Task: estimate the r2SCAN+rVV10 result for SiSb2Te4 (R-3m).
Answer: average volume per atom 30 Å^3/atom

Q: What does r2SCAN meta-GGA give for calcite-type zinc carbonate (remark: without LO-TO splitting)?
A: The ω_max(Γ) is 1418 cm-1.
Measurements on it find a highest zone-centre phonon of 1408 cm⁻¹ (powder, Raman).

Task: estimate the r2SCAN meta-GGA result for Ag2SnPbBr6 (Cm) (+2% biaxial strain in the (001) plane) (remark: without LO-TO splitting).
Answer: ω_max(Γ) 157 cm-1

Q: What does DFT (PBEsol) give for NaRhGa (P4/nmm, #129)?
A: The N(E) within ~0.2 eV of E_F is 0.347 states/eV per atom, the Voigt–Reuss–Hill shear modulus is 16.69 GPa, the Young's modulus (Voigt–Reuss–Hill average) is 43.42 GPa, the elastic stiffness coefficient c11 is 112.3 GPa, the elastic stiffness coefficient c12 is 21.18 GPa and the elastic stiffness coefficient c13 is 14.40 GPa.

Q: What does DFT (PBEsol) give for LiLaSn2O6 (R3, #146) (remark: without LO-TO splitting)?
A: The ω_max(Γ) is 713 cm-1.

Task: estimate the HSE06 hybrid DFT result for YPt2Zn (P4/mmm, #123).
Answer: bulk modulus B 136 GPa

Q: What does r2SCAN meta-GGA give for BaCdOPo (P6_3mc, #186)?
A: The lowest optical phonon frequency at Γ (imaginary shown as negative) is 29.82 cm-1.

Q: What does DFT-LDA give for RbCa2TaO5 (Immm, #71)?
A: The average volume per atom is 14 Å^3/atom.

Q: What does r2SCAN meta-GGA give for CsRbGeBr4 (I4mm, #107) ((110) plane strained biaxially by +1%) (remark: without LO-TO splitting)?
A: The ω_max(Γ) is 130 cm-1.

Q: What does DFT (PBEsol) give for Li2ScTlS2Se2 (P1) (-0.75% uniaxial strain along [010])?
A: The computed smallest valence-to-conduction band gap at the same k-point is 1.862 eV.

Task: estimate the DFT-LDA result for AlGeS (R-3m, #166).
Answer: computed smallest valence-to-conduction band gap at the same k-point 0.266 eV

Task: estimate the HSE06 hybrid DFT result for In3C2 (R-3m, #166).
Answer: computed band gap E_g 0.0 eV

Task: estimate the DFT (PBEsol) result for SnGeSeTe (R3m) (remark: doubtful: the gap is so narrow that the bands may be inverted).
Answer: m_e* 0.12 m0

Task: estimate the rVV10 result for CaZnCdGaAl (C2, #5).
Answer: N(E) within ~0.4 eV of E_F 0.335 states/eV per atom

Task: estimate the PET-OMAD-S (machine-learned potential) result for Cu3TaS2Te2 (Cmm2, #35) (remark: without LO-TO splitting).
Answer: ω_max(Γ) 398 cm-1

Q: What does DFT-LDA give for diphosphorus trisulfide (P2S3) (P2_1/c, #14)?
A: The formation energy is -0.3 eV per atom.
In the lab, P2S3 (phase not stated) shows a formation enthalpy of -19.2 kcal/mol (298 K).

Q: What does PBEsol+U+D3(BJ)-ATM give for Cd6ZrO8 (Fm-3m, #225)?
A: The Poisson's ratio (Voigt–Reuss–Hill average) is 0.345, the longitudinal wave speed c_L in a polycrystal is 5.114 km/s, the transverse acoustic velocity v_T in polycrystalline form is 2.490 km/s and the Debye temperature from elastic wave velocities is 350.6 K.

Task: estimate the MS0 result for RbHBrI (Pm, #6).
Answer: m_e* 0.42 m0

Q: What does PET-OMat-S+D3(BJ) (machine-learned potential) give for SnHf2S2Se4 (C2)?
A: The formation energy is -1.1 eV per atom.

Q: What does SevenNet-l3i5 (machine-learned potential) give for Cs5AuO2Te (P4/mmm, #123)?
A: The elastic stiffness coefficient c44 is 3.34 GPa, the Poisson's ratio (Voigt–Reuss–Hill average) is 0.342, the longitudinal wave speed c_L in a polycrystal is 2.259 km/s, the transverse acoustic velocity v_T in polycrystalline form is 1.107 km/s and the Debye temperature from elastic wave velocities is 107.8 K.

Task: estimate the DFT (PBEsol) result for Ba2CuIrGe6 (Amm2, #38).
Answer: formation energy -0.5 eV per atom

Task: estimate the HSE12+SOC result for TiPt2Se3Te3 (P3m1, #156).
Answer: N(E) within ~0.2 eV of E_F 0.134 states/eV per atom

Q: What does r2SCAN meta-GGA give for Rb2PdF5 (P4/mmm) (+1.2% biaxial strain in the (100) plane) (remark: without LO-TO splitting)?
A: The ω_max(Γ) is 539 cm-1.

Q: What does PET-OMat-S (machine-learned potential) give for AuAg2Zn (I-4m2, #119)?
A: The average volume per atom is 17 Å^3/atom.